First-principles data

crystal; symmetry; system; method; average volume per atom [Å³ per atom]; measured
Bi1 Cu1 Mn2 Se4; #8; uniaxial [010] strain of -1%; PET-OMat-S (machine-learned potential); 27; -
MnS2; Pnnm; -; DFT (PBEsol); 13; MnS2 (Pa-3): volume = 18.76 Å³/atom (diffraction)
NiSe2; Pa-3; +1.5% biaxial strain in the (111) plane; DFT (PBEsol); 17; unstrained NiSe2 (Pa-3): volume = 17.67 Å³/atom (diffraction)
InGaAlAs3; Cm; +1% uniaxial strain along [001]; SevenNet-l3i5 (machine-learned potential); 26; -